Computed values

[rev-vdW-DF2] monoclinic AgCrP2S6 in P2/c, #13, uniaxial [001] strain of +2.4% (remark: not the ground state): V/N = 20.4 Å^3/atom; vs measured: unstrained AgCrP2S6 (P2/c): volume = 20.32 Å³/atom (diffraction)
[rSCAN] cubic Cd2Gd in Fd-3m, #227 (remark: doubtful: it includes the strain energy of another functional's geometry): formation enthalpy = -0.31 eV per atom
[r2SCAN] hexagonal Zr2SnP in P6_3/mmc, #194: V/N = 21.3 Å^3/atom
[HSE06+D3] skippenite (Bi2Se2Te), +4.5% (11-20) biaxial strain, out-of-plane dimension fixed: m_e* = 0.16 m₀